Computed values

PBEsol run on TiCrC₂ (space group R3̄m), [0001] axis strained by -3.6%, remaining dimensions unchanged finished: mean distance to the nearest neighbour = 2.033 Å, shortest distance from Ti to its first shell of neighbours = 2.087 Å, longest distance from Ti to its first shell of neighbours = 2.087 Å
SevenNet-l3i5 (machine-learned potential) run on L10 NiZn finished: volume = 12.1 Å³ per atom [measured: volume = 12.19 Å³/atom (diffraction)]
r2SCAN+rVV10 run on AlGe₂TaO₆ (space group Fm3̄m), at 5 GPa finished: hole mass (harmonic mean over directions) = 0.422 m_e
LDA run on B2 RhIn finished: calculated band gap = 0.00 eV
PBE run on strontium copper tellurate (Sr₂CuTeO₆) (space group Fm3̄m) finished: bulk modulus = 119 GPa
r²SCAN run on cubic CaVO₃, at 6 GPa (remark: doubtful) finished: net moment = 0.16 μB per atom
PBEsol run on Au3La (space group P4/mmm) finished: energy of formation = -0.43 eV per atom
BLYP+U run on SbFeO₂F₂ (space group C2/c), +2% isotropic strain within the (100) plane finished: net moment = 0.00 μB per atom
GFN1-xTB (tight binding) run on w-boron nitride (space group P6₃mc) finished: hole mass (harmonic mean over directions) = 0.974 m_e
SevenNet-0 (machine-learned potential) run on HfZrSi₂O₈ (space group I4̄m2) finished: energy of formation = -3.17 eV per atom
PBE+U run on BST50 (BaSrTi₂O₆) (space group Fm3̄m), +2.4% isotropic strain within the (110) plane finished: calculated band gap = 2.00 eV [measured: BaSrTi2O6 (alloy, Pm-3m): band gap = 3.46 eV (film, optical absorption edge)]
MACE-MPA-0+D3(BJ) (machine-learned potential) run on Ge3Si3N8 (space group R3), -1.2% biaxial strain in the (0001) plane finished: energy relative to the unstrained cell = 4.671 meV/atom, mean in-plane stress, positive in tension = -6.052 GPa
r²SCAN run on NbSiO4 (space group Cmmm) finished: density of states within about 0.2 eV of the Fermi level = 0.189 states/eV per atom
PBEsol run on PbCd₃Se₄ (space group R3m) finished: mean electron mass = 0.21 electron masses
WC run on Ti₄MoN₅ (space group R3̄m) (remark: doubtful) finished: density of states within about 0.2 eV of the Fermi level = 0.413 states/eV per atom
PBE run on Ba₄HfZrTi₂O₁₂ (space group Amm2) finished: mean electron mass = 0.78 electron masses
PBEsol run on Pb₂SbNbO₆ (space group Pmm2) (remark: doubtful) finished: hole mass (harmonic mean over directions) = 1.576 m_e
PBE run on MnZnOS (space group P3m1), ε_[0001] = -0.75%, uniaxial finished: mean transverse strain = 0.205 %
r2SCANh run on SnGeO₄ (space group Pmn2₁) finished: calculated band gap = 2.58 eV
PBE run on InGa₃N₄ (space group Pm), ε_[010] = +1%, uniaxial finished: calculated band gap = 0.85 eV [measured: InGa3N4 (alloy, P63mc): band gap = 2.55 eV (film, 105 nm, 295 K, optical transmission)]
HSE06 run on ScBiSe₂Te, 2D slab finished: calculated smallest direct gap = 2.283 eV
GFN1-xTB (tight binding) run on SiGe₇ (space group Amm2), ε_[010] = +2%, uniaxial finished: energy relative to the unstrained cell = 2.444 meV/atom, uniaxial stress, positive in tension = 1.571 GPa
PBE run on PbCd₂Te₃ (space group Imm2) finished: volume = 40.6 Å³ per atom
PBE+D3(BJ) run on TeCrO₆ (space group Pm), constrained to the WCrO₆ lattice finished: mean distance to the nearest neighbour = 1.731 Å, mean distance from the Te site to its 4 nearest neighbours = 1.915 Å